InAl2BAs4 [R3m], (11-20) surface, 9.8 Å film
functional: DFT (PBEsol)
theoretical band gap: 0.46 eV

TaWS<sub>3</sub>Se [Cm], 2D sheet, 2 ML
functional: HSEsol
theoretical band gap: 0.00 eV

HfAuCuZn [F-43m], (110) surface, 6.7 Å film
functional: r2SCAN meta-GGA
theoretical band gap: 0.00 eV

SrMgZnGe<sub>2</sub> [F222]
functional: HSE06 hybrid DFT
theoretical band gap: 0.00 eV

NaSe [P6<sub>3</sub>/mmc]
functional: GW (G0W0@r2SCAN)
theoretical band gap: 2.15 eV

SrO<sub>2</sub> [I4/mmm]
functional: HSE06 hybrid DFT
theoretical band gap: 4.59 eV

Co<sub>5</sub>NiGa<sub>6</sub>, (010)-cut slab, film thickness ~12 Å, {110}-oriented with respect to the parent cubic axes, Rh in place of the outermost Co
functional: HSE06 hybrid DFT
theoretical band gap: 0.00 eV

BaMg<sub>2</sub>AgZn [I4mm]
functional: r2SCAN meta-GGA
theoretical band gap: 0.00 eV

YScAl<sub>2</sub> [P4/mmm]
functional: HSE03
theoretical band gap: 0.00 eV

URuB<sub>4</sub> [Cmmm]
functional: DFT (PBEsol)
theoretical band gap: 0.00 eV

Sr2AgZn [P4/mmm], (110) surface, 8.2 Å film
functional: HSE06 hybrid DFT
theoretical band gap: 0.00 eV

(101)-oriented Ti<sub>2</sub>NbRu<sub>3</sub> surface [P4/mmm], 8.7 Å thick
functional: r2SCAN+SOC
theoretical band gap: 0.00 eV

(001)-oriented Sc<sub>6</sub>Rh<sub>5</sub>Ge surface [Immm], 6.8 Å thick
functional: r2SCAN+rVV10
theoretical band gap: 0.00 eV

(010)-oriented VMo<sub>2</sub> surface [Cmcm], 13.0 Å thick
functional: GAM
theoretical band gap: 0.00 eV

SiGe<sub>4</sub>C<sub>3</sub> [I-42m]
functional: LC-ωPBE
theoretical band gap: 5.62 eV

Ti4CoAl3 [Cm], (010) surface, 7.5 Å film
functional: DFT (PBEsol)
theoretical band gap: 0.00 eV

TiWMoAl [F-43m], (110) surface, 4.4 Å film
functional: r2SCAN+SOC
theoretical band gap: 0.00 eV

BiSb<sub>3</sub>Te<sub>6</sub> [Imm2]
functional: HSE12s
theoretical band gap: 0.00 eV
expt.: BiSb3Te6 (alloy, R-3m): band gap 0.17 eV (FTIR absorption edge)

(110)-oriented TaTcIrAl surface [F-43m], 6.5 Å thick
functional: DFT-LDA
theoretical band gap: 0.00 eV

(001)-oriented Mn<sub>2</sub>CuAs<sub>2</sub>O<sub>8</sub> surface [P-1], 18.5 Å thick
functional: DFT (PBEsol)
theoretical band gap: 0.00 eV

(010)-oriented CaPtSi surface [P2<sub>1</sub>/c], 8.6 Å thick
functional: r2SCAN meta-GGA
theoretical band gap: 0.00 eV

(101)-oriented Sc<sub>2</sub>Ge surface [P4/nmm], 10.6 Å thick
functional: r2SCAN meta-GGA
theoretical band gap: 0.00 eV

BeHgZn2S4 [R3m, No. 160]
functional: HSE06 hybrid DFT
theoretical band gap: 2.09 eV

(110)-oriented HfZrMoZn surface [P4mm], 7.1 Å thick
functional: DFT (PBEsol)
theoretical band gap: 0.00 eV